Relaxed structures from a DFT study of α-Ga2O3 (R-3c) with Ta on 3.12% of the Ga sites (1.3×10²¹ cm⁻³); periodic array of neutral dopants, at the undoped r2SCAN lattice

They can include metastable forms, forms that only their symmetry keeps from distorting, and reference structures, such as a clean host or a free molecule. Many lattices were held, and may come from another functional.

A doped cell (31 Ga, 48 O and 1 Ta atoms, net moment 1.3 μB), relaxed in r2SCAN on the undoped crystal's lattice:
80
Lattice="4.9855 8.6352 0 4.9855 -8.6352 0 -4.9855 -2.8784 -8.9624" pbc="T T T"
Ga 0.002 -8.636 -8.662
Ga -2.495 -4.319 -8.662
Ga 2.493 -4.315 -8.662
Ga 0 0 -8.552
O 0.98 -10.076 -7.843
O 0.755 -7.066 -7.838
O -1.512 -5.756 -7.838
O 3.472 -5.752 -7.833
O 0.757 -4.448 -7.838
O -1.74 -2.752 -7.833
O 3.251 -2.748 -7.843
O 0.986 -1.446 -7.837
O -1.745 -0.131 -7.837
O 3.253 -0.131 -7.833
O 0.759 1.577 -7.837
O 0.754 4.189 -7.843
Ga 2.484 -7.19 -7.02
Ga -0.001 -2.889 -7.02
Ga 4.986 -2.878 -7.02
Ga 2.502 1.444 -7.02
Ga 0 -5.757 -6.421
Ga -2.497 -1.446 -6.423
Ga 2.501 -1.44 -6.423
Ga -0.003 2.886 -6.423
O 1.743 -8.509 -5.615
O 1.738 -5.881 -5.595
O -0.761 -4.19 -5.595
O 4.233 -4.184 -5.6
O 1.512 -2.871 -5.615
O -0.757 -1.563 -5.607
O 4.231 -1.574 -5.6
O 1.732 0.126 -5.607
O -0.975 1.437 -5.607
O 4.009 1.436 -5.595
O 1.73 2.745 -5.615
O 1.506 5.758 -5.6
Ga 2.5 -4.3 -4.794
Ga 0 0 -4.773
Ga 4.997 -0.015 -4.794
Ga 2.474 4.315 -4.794
Ga 2.535 -7.199 -4.213
Ga 4.986 -2.878 -4.184
Ga -0.019 -2.84 -4.213
Ga 2.469 1.404 -4.213
O 3.481 -8.639 -3.365
O 3.242 -5.619 -3.353
O 0.998 -4.26 -3.401
O 5.954 -4.315 -3.355
O 3.257 -2.998 -3.355
O 0.756 -1.3 -3.365
O 5.746 -1.321 -3.355
O 3.484 0.002 -3.353
O 0.748 1.305 -3.365
O 5.783 1.266 -3.401
O 3.19 2.994 -3.401
O 3.245 5.617 -3.353
Ga 4.986 -5.769 -2.539
Ga 2.482 -1.434 -2.539
Ga 7.488 -1.433 -2.539
Ta 4.986 2.878 -2.508
Ga 2.555 -4.283 -1.935
Ga 4.984 -0.071 -1.935
Ga 0 0 -1.942
Ga 2.432 4.354 -1.935
O 4.234 -7.064 -1.121
O 4.256 -4.448 -1.108
O 1.728 -2.754 -1.125
O 6.71 -2.725 -1.108
O 3.991 -1.462 -1.108
O 1.737 -0.135 -1.121
O 6.722 -0.119 -1.125
O 4.24 1.526 -1.086
O 1.522 2.874 -1.125
O 6.53 2.909 -1.086
O 4.187 4.201 -1.086
O 4.001 7.198 -1.121
Ga 4.986 -2.878 -0.272
Ga 2.478 1.429 -0.283
Ga 7.494 1.432 -0.283
Ga 4.984 5.774 -0.283

A doped cell (31 Ga, 48 O and 1 Ta atoms, net moment 1 μB), relaxed in r2SCAN on the undoped crystal's lattice:
80
Lattice="4.9855 8.6352 0 4.9855 -8.6352 0 -4.9855 -2.8784 -8.9624" pbc="T T T"
Ga 0.003 -8.638 -8.664
Ga -2.497 -4.326 -8.657
Ga 2.496 -4.316 -8.668
Ga -0.003 -0.015 -8.561
O 3.476 -5.761 -7.852
O 3.252 -2.75 -7.851
O 0.98 -10.077 -7.84
O 0.756 -7.069 -7.834
O -1.51 -5.762 -7.832
O 0.761 -4.45 -7.842
O -1.743 -2.757 -7.832
O 0.989 -1.451 -7.838
O -1.749 -0.133 -7.839
O 3.254 -0.134 -7.836
O 0.757 1.569 -7.849
O 0.753 4.184 -7.843
Ga 2.488 -7.19 -7.032
Ga -0.003 -2.894 -7.021
Ga 4.985 -2.883 -7.023
Ga 2.5 1.438 -7.022
Ga 0.003 -5.76 -6.414
Ga -2.496 -1.444 -6.421
Ga 2.498 -1.445 -6.426
Ga 0.004 2.884 -6.429
O 1.74 -8.502 -5.602
O 1.747 -5.874 -5.597
O -0.752 -4.191 -5.594
O 4.238 -4.187 -5.606
O 1.515 -2.875 -5.613
O -0.755 -1.565 -5.611
O 4.229 -1.584 -5.605
O 1.739 0.124 -5.607
O -0.968 1.432 -5.621
O 4.015 1.431 -5.588
O 1.735 2.739 -5.616
O 1.51 5.759 -5.596
Ga 2.511 -4.294 -4.791
Ga 0.007 -0.005 -4.778
Ga 4.985 -0.031 -4.805
Ga 2.483 4.312 -4.794
Ga 2.558 -7.192 -4.239
Ga 4.994 -2.877 -4.186
Ga -0.016 -2.848 -4.212
Ga 2.469 1.414 -4.206
O 3.475 -8.63 -3.37
O 3.247 -5.616 -3.365
O 5.953 -4.314 -3.356
O 1.004 -4.24 -3.362
O 3.264 -2.99 -3.359
O 0.751 -1.299 -3.369
O 5.74 -1.296 -3.358
O 0.747 1.304 -3.368
O 5.781 1.319 -3.4
O 3.19 3.006 -3.399
O 3.245 5.623 -3.356
O 3.494 0.008 -3.348
Ga 4.986 -5.768 -2.54
Ga 2.474 -1.431 -2.541
Ga 7.488 -1.429 -2.545
Ta 5.021 2.846 -2.52
Ga 2.564 -4.266 -1.936
Ga 4.966 -0.092 -1.902
Ga -0.003 0 -1.943
Ga 2.433 4.35 -1.948
O 4.232 -7.064 -1.124
O 4.262 -4.447 -1.109
O 1.726 -2.746 -1.12
O 6.712 -2.726 -1.115
O 3.983 -1.479 -1.1
O 1.732 -0.137 -1.124
O 6.716 -0.109 -1.135
O 4.225 1.515 -1.077
O 1.521 2.875 -1.124
O 6.546 2.926 -1.098
O 4.209 4.172 -1.121
O 3.999 7.193 -1.127
Ga 4.992 -2.886 -0.263
Ga 2.468 1.424 -0.284
Ga 7.495 1.436 -0.283
Ga 4.983 5.763 -0.291
